Computed values

r²SCAN+D3(BJ) gives YHBrI (P63mc) a mean atomic volume of 24.4 Å3/atom.

PET-OMat-S+D3(BJ) (machine-learned potential) predicts that Mg3ZnGe2O8 (P-3m1) has a mean atomic volume of 11.1 Å3/atom.

LDA predicts that NaSe2Y (P-3m1) has a mean atomic volume of 24.3 Å3/atom.

HSE06 predicts that CrCuTe4 (P2/m) (-1.5% biaxial strain in the (100) plane) has a mean atomic volume of 26.4 Å3/atom.

optB88-vdW predicts that AuCuSn (I4/mmm) (+4.5% uniaxial strain along [110]) has a mean atomic volume of 19.4 Å3/atom.

GGA-PBEsol gives Co4GeSi (P4/mmm) a mean atomic volume of 12.3 Å3/atom.

GGA-PBEsol predicts that B2Ba2CaS5Se (Cm) has a mean atomic volume of 23.7 Å3/atom.

SevenNet-0 (machine-learned potential) predicts that barium oxide (P63/mmc) has a mean atomic volume of 25.4 Å3/atom.

PET-OMAD-S+D3(BJ) (machine-learned potential) gives Cd3Mg2S5 (R-3m) (+1% biaxial strain in the (10-10) plane) a mean atomic volume of 18.4 Å3/atom.

SG4 predicts that InS2Sc (R3m) (-1.2% biaxial strain in the (0001) plane) has a mean atomic volume of 21.0 Å3/atom.

r²SCAN+D4 gives AgO3Se (P21/m) (+1.5% biaxial strain in the (001) plane) a mean atomic volume of 12.5 Å3/atom.

PET-MAD-S 1.6 (machine-learned potential) gives Rb6SSeTe2 (P3) a mean atomic volume of 41.3 Å3/atom.

GGA-PBEsol gives AlAs6In5 (P3m1) (-2.25% uniaxial strain along [1-100]) a mean atomic volume of 27.0 Å3/atom.

GGA-PBEsol gives Bi2Lu3O6Sb (C2/m) a mean atomic volume of 17.1 Å3/atom.

Measurements on NiP2 (C2/c) find a volume of 14.59 Å³/atom (diffraction). GAM gives monoclinic nickel diphosphide (C2/c) a mean atomic volume of 14.9 Å3/atom.

r²SCAN gives HLiRb2Te (P4/mmm) a mean atomic volume of 30.3 Å3/atom.